Q: What does SevenNet-0 (machine-learned potential) give for HgMgTeSe [Cm, monoclinic]?
A: The bulk modulus is 39 GPa.

When unstrained MoBaO4 (I41/a) is measured, the band gap is 4.43 eV (Urbach fit of absorption edge).
Task: estimate the TPSSh result for scheelite-type MoBaO4 (under biaxial strain of -0.75% in the (001) plane).
Answer: theoretical smallest direct gap 5.127 eV